Simulation summary

Formula	Symmetry	Case	Functional	Remark	Result	experiment
Nb8Re	I4/mmm, #139	-	PBEsol	-	elastic constant C33 294.4 GPa; elastic constant C44 25.52 GPa; Poisson's ratio (Hill average) 0.413; longitudinal speed of sound in a polycrystal 4.976 km/s; transverse speed of sound in a polycrystal 1.911 km/s; elastic Debye temperature 250.4 K	-
Ba2PdS	P4/mmm	-	HSE06	-	density 5.111 g/cm³; mean distance to the nearest neighbour 3.221 Å	-
TiPo	P63/mmc, #194	-	r2SCAN	without LO-TO splitting	highest zone-center phonon 227 cm-1	-
Cs2TlBiCl6	Fm-3m, #225	-	PET-OMAD-S+D3(BJ) (machine-learned potential)	-	bulk modulus 21 GPa	-
ordered GeS1.5Se0.5	Pm, #6	-	rev-vdW-DF2	-	lowest optical phonon at the zone centre (negative if imaginary) 90.51 cm⁻¹	-
Zn3Si2GeP6	C2	-	r2SCAN	-	formation energy -0.32 eV/atom	-
Li2Ge2Te3	C2/m, #12	-	PET-MAD-S 1.6 (machine-learned potential)	-	shear modulus (Hill average) 15.60 GPa; Young's modulus (Hill average) 37.85 GPa; Poisson's ratio (Hill average) 0.213; longitudinal speed of sound in a polycrystal 3.099 km/s; transverse speed of sound in a polycrystal 1.872 km/s; elastic Debye temperature 200.8 K	-
ordered Ge0.5Si3.5C	Imm2, #44	-	r2SCAN	-	volume 15.8 Å³/atom	-
Sr3Au2Sn3Pb	P1, #1	P1 order with 50% unlike pairs	HSEsol	doubtful: it includes the strain energy of another functional's geometry	energy relative to the Cm order with 33% unlike pairs -5.975 meV/atom	-
HgSbTe2	Amm2, #38	-	PBEsol	-	volume 28.8 Å³/atom	-
C2H8N4O3	P21/c, #14	at 2 GPa	rVV10	-	volume 7.9 Å³/atom	C2H8N4O3 (P21/c) at ambient pressure: volume 8.65 Å³/atom (293 K, diffraction)
ordered Zr0.5Ti0.5PdSi	R3m, #160	-	SevenNet-0+D3(BJ) (machine-learned potential)	-	elastic constant C44 1.80 GPa; Poisson's ratio (Hill average) 0.473; longitudinal speed of sound in a polycrystal 5.013 km/s; transverse speed of sound in a polycrystal 1.127 km/s; elastic Debye temperature 148.1 K	-
ScGa3Al3N7	Cm	-4.5% uniaxial strain along [010], other dimensions held	PBEsol	-	hole mass (harmonic mean over directions) 0.960 m_e; energy relative to the unstrained cell 27.37 meV/atom; uniaxial stress, positive in tension -17.54 GPa	-
Zr4TiMg5	P4/mmm	+2% biaxial strain in the (001) plane	WC	-	density of states within about 0.2 eV of the Fermi level 0.725 states/eV per atom	-
Pt4Ni3	R3, #146	spins ferromagnetic	HSE12s	-	magnetic moment 0.75 μB/atom	-
Na2CdSiSeS3	Cmc21	-	PBEsol	-	electron effective mass 0.26 m_e	-
SrSiS3	Pm-3m, #221	-	PBEsol	-	bulk modulus 77 GPa	-
Cu2ZnZrSe3Te	Cm, #8	-	SevenNet-l3i5 (machine-learned potential)	-	shear modulus (Hill average) 14.54 GPa; Young's modulus (Hill average) 39.33 GPa; Poisson's ratio (Hill average) 0.352; longitudinal speed of sound in a polycrystal 3.346 km/s; transverse speed of sound in a polycrystal 1.599 km/s; elastic Debye temperature 186.5 K	-
Rb5AgO2Se	P4/mmm, #123	on the lattice of Rb5AgO2Te	GW (G₀W₀@PBE)	-	theoretical band gap 2.43 eV	-
Sn3As4	P-43m, #215	at 2 GPa	LDA	-	volume 25.0 Å³/atom	-
Au2ZnSiSe2Te2	C2	-	r2SCAN	-	transverse speed of sound in a polycrystal 1.506 km/s; elastic Debye temperature 168.5 K	-
Pd6Au5Ag	P2/m, #10	-	PBEsol	doubtful: the average over energy may be far from the value at the Fermi level itself, and can even change the other way	density of states within about 0.4 eV of the Fermi level 0.835 states/eV per atom	-
SnAu2InBi	P3m1, #156	-	MACE-MPA-0 (machine-learned potential)	-	bulk modulus 37 GPa	-
WGe2	P6222, #180	-	HSE06	-	theoretical band gap 0.00 eV	-